Simulation summary

Formula	Space group	Case	Theory	Remark	Result	lab value
Mo3ReS6Te2	P1	Cl substituting for S (site 6 of 6), 1 in 12	vdW-DF-cx	-	mean density of states in a window of roughly ±0.4 eV centred on E_F 0.229 states/eV per atom	-
MgNiPd3Pt4	Fmm2, no. 42	-	PBEsol	-	mean density of states in a window of roughly ±0.4 eV centred on E_F 1.161 states/eV per atom; electron spin polarization in an energy window around E_F -8.91 %; shear modulus (VRH average) 80.63 GPa; VRH-averaged elastic modulus E 214.5 GPa; Γ-point frequency of the computational cell's topmost phonon branch 315.9 1/cm; largest local magnetic moment (spin contribution) 0.363 μ_B	-
K2MoO2S2	C2/c	Te substituting for S, 1 in 8	PBEsol	-	calculated widest DOS gap near the Fermi level E_F 1.597 eV; calculated energy gap between occupied and unoccupied states 1.597 eV	-
ClHIK	Pm, no. 6	-	AM05	-	calculated widest DOS gap near the Fermi level E_F 4.322 eV; calculated energy gap between occupied and unoccupied states 4.322 eV	-
BaCaGa2Pt2(11-20) surface	P-3m1, no. 164	6.6 Å slab	r2SCAN+D3(BJ)	-	work function φ 3.05 eV	-
Cr3Rh20V	Fmm2, no. 42	-	HSE06	-	atomic volume 13.1 Å3/atom	-
FrK2As	Fm-3m	Cs substituting for K, 1 in 16	PET-MAD-S 1.6 (machine-learned potential)	-	substitution energy E_sub 0.09 eV	-
FeSeS	P213	neutral Se-on-S antisite, 24-atom cell, from the pure elements	rMS-RPBEl	doubtful: it includes the strain energy of another functional's geometry	defect formation enthalpy ΔH_f 0.30 eV	-
Ag2Br6Hg7P8	C2/m, no. 12	-	r²SCAN	-	lattice constant a 12.94 Å; unit cell dimension b 11.01 Å; length of lattice vector c 8.174 Å	-
FePdPt4(110) surface	P4/mmm, no. 123	7.7 Å slab	HISS	-	total magnetic moment per atom 0.83 μB/atom	-
Rb2VCl3F	Immm	(100) surface, 10.5 Å film	BEEF-vdW	not the ground state; doubtful: it includes the strain energy of another functional's geometry	surface formation energy 0.33 J m⁻²	-
Mo11W	Immm, no. 71	neutral Mo vacancy (site 5 of 5), W-rich case, periodic cell with 24 atoms	TPSS	doubtful: it includes the strain energy of another functional's geometry	defect formation enthalpy ΔH_f 3.58 eV	-
NiScTi	P-62m, no. 189	Ti-site Hf, 1/9 substitution	r2SCAN+rVV10	-	mean density of states in a window of roughly ±0.4 eV centred on E_F 0.755 states/eV per atom	-
Co2Ge2Pd(100) surface	P4/mbm, no. 127	6.8 Å slab	r²SCAN	-	surface formation energy 1.56 J m⁻²	-
Au4Ba3Mg4	Immm, no. 71	neutral Ba vacancy (14-fold site), 33-atom supercell, elemental reference states	HSE06	doubtful: it includes the strain energy of another functional's geometry	defect formation enthalpy ΔH_f 2.54 eV	-
Ag3Cl4Li	I-42m, no. 121	-	HISS+SOC	-	calculated energy band gap 4.01 eV	-
Co3NiO8	R-3m	-	HSE06	-	mean density of states in a window of roughly ±0.4 eV centred on E_F 0.000 states/eV per atom; largest local magnetic moment (spin contribution) 1.067 μ_B	-
Pb5SnTe6	P2/m, no. 10	Te-site S (site 2 of 4), 1/12 substitution	HSEsol	doubtful: the cells may differ in a second way, such as a distortion that only some of them made, so their differences needn't come from the stated change	calculated widest DOS gap near the Fermi level E_F 0.884 eV; calculated energy gap between occupied and unoccupied states 0.884 eV	-
CaCd2	P63/mmc	-	HSE06	-	calculated energy band gap 0.00 eV	-
Au4BiIn	Cmcm, no. 63	In-site Pb, 25% Pb-doped	r2SCAN+SOC	doubtful	mean density of states in a window of roughly ±0.4 eV centred on E_F 0.342 states/eV per atom	-
MoP	Pnma	-	MACE-MPA-0 (machine-learned potential)	-	atomic volume 14.4 Å3/atom	MoP (P-6m2): volume 14.35 Å³/atom (diffraction)
YAgIn5	P4/mmm	Al substituting for In (12-fold site), 10% Al	LDA (VWN)	-	mean density of states in a window of roughly ±0.4 eV centred on E_F 0.418 states/eV per atom	-
As2CdGeRb	P-1, no. 2	-	LDA	-	calculated energy band gap 0.65 eV	-
RuAl2	Fddd	-	LAK	-	calculated widest DOS gap near the Fermi level E_F 0.277 eV; calculated energy gap between occupied and unoccupied states 0.277 eV	band gap 0.3 eV (polycrystal, 95% dense, Arrhenius fit of resistivity above 500 K)